DFT results

We ran LDA on ZrNi$_3$Si$_8$ (#21) and found that its mean density of states in a window of roughly ±0.4 eV centred on E$_F$ is 0.481 states/eV per atom. We ran PET-OMat-S (machine-learned potential) on In$_3$AlP$_3$Bi (#38) (remark: doubtful: it relaxed to a cell whose proportions differ from the given one's by over 8%) and found that its formation energy from the elements is 0.0 eV per atom. When Ni$_3$Cu$_3$Sn$_2$ (#166) is calculated with PBEsol (remark: doubtful: it includes the strain energy of another functional's geometry), the formation energy from the elements is -0.1 eV per atom. When CGeSi14 (P-42m) is calculated with HSE06, the calculated E$_g$^dir is 0.868 eV. We ran PBEsol on ZrTaC$_2$ (#74) and found that its mean density of states in a window of roughly ±0.4 eV centred on E$_F$ is 0.273 states/eV per atom and its total energy with respect to the R-3m-ordered phase is 18.89 meV atom⁻¹. We ran PBEsol on ilmenite cadmium metastannate (#148) (+1.5% biaxial strain in the (11-20) plane) and found that its V/N is 13 Å3/atom. When Rb$_4$HCl$_3$ (#123) (-0.5% biaxial strain in the (100) plane) is calculated with PBEsol, the c-axis lattice parameter is 12.76 Å, the density ρ is 2.805 g/cm3, the average nearest-neighbor distance is 3.140 Å, the shortest H–neighbor distance in the first coordination shell is 3.064 Å, the first-shell H bond distance (max.) is 3.228 Å and the strain component in the direction normal to (100) is 0.400 %. When Ge3N4 (I-43d) is calculated with HSE06@PBE, the calculated energy gap is 3.0 eV. When FeTaSe$_4$ (#187) (no spin) is calculated with rVV10, the a-axis length is 3.434 Å, the c-axis lattice parameter is 12.37 Å, the density ρ is 7.263 g/cm3 and the average nearest-neighbor distance is 2.530 Å. We ran HSE06@PBE on LiNbO3-type magnesium metasilicate (-1.6% uniaxial strain along [1-100]) and found that its calculated energy gap is 7.5 eV. When unstrained MgSiO3 (enstatite, Pbca) is measured, the band gap is 8.8 eV (300 K, normal-incidence specular reflectance). When In2Ga2AlP5 (F222) is calculated with GFN1-xTB (tight binding), the V/N is 23 Å3/atom. When CaGdCuO$_4$ (#107) (on the lattice of SrGdCuO4) is calculated with PBEsol, the calculated energy gap is 0.0 eV. We ran PBEsol on NiAuIn$_2$ (#10) and found that its V/N is 19 Å3/atom. We ran PBE on SrTiO3 (Amm2) and found that its formation energy from the elements is -3.2 eV per atom. When SrTiO3 (Pm-3m) is measured, the formation enthalpy is -1671 kJ/mol, or -3.463 eV/atom (298 K, Kubaschewski's thermochemical tables). When AgAuTe (#63) is calculated with PBE (remark: without LO-TO splitting), the ω$_{max}$(Γ) is 181 cm-1. We ran PBEsol on La$_2$PbHfO$_6$ (#148) and found that its calculated E$_g$^dir is 2.681 eV. When InGaAl2N4 (P3m1, no. 156) (+1% strain along [1-100], no Poisson relaxation) is calculated with PBEsol, the average nearest-neighbor distance is 1.933 Å, the shortest N–neighbor distance in the first coordination shell is 1.874 Å and the first-shell N bond distance (max.) is 2.187 Å. When NaLaHf2O6 (P4/mmm) is calculated with PBEsol, the density ρ is 7.550 g/cm3, the average nearest-neighbor distance is 2.194 Å, the a-axis length is 4.050 Å, the c-axis lattice parameter is 8.246 Å and the average nearest-neighbor distance at the 6-coordinate Hf site is 2.052 Å. When a sheet of CdMg3O4 is calculated with PBEsol (remark: doubtful), the CBM depth below vacuum is 3.1 eV. We ran LDA on Mg$_2$ZnO$_3$ (#164) (+0.75% biaxial strain in the (0001) plane) and found that its calculated E$_g$^dir is 3.171 eV. We ran PBE on rutile iron(II) fluoride (#136) (+1% uniaxial strain along [001], other dimensions held) and found that its total magnetic moment per atom is 0.0 μ_B/atom. When FeF2 (amorphous) is measured, the saturation moment per atom is 1.3 μB (film, approximate; saturated at high field, below 21 K, magnetization). When Sr$_3$HfTiO$_7$ (#107) (-1% biaxial strain in the (110) plane) is calculated with PET-OMAD-S (machine-learned potential), the E(ε) − E(0) is 2.366 meV atom⁻¹ and the average in-plane stress (σ$_{xx}$ + σ$_{yy}$)/2 (tensile > 0) is -2.836 GPa. When GeSi$_5$N$_8$ (#82) is calculated with LDA, the m$_e$* is 0.66 m_e. When Ge$_3$Si$_3$N$_8$ (#174) (-1% uniaxial strain along [0001]) is calculated with PBE, the mean transverse normal strain is 0.196 %.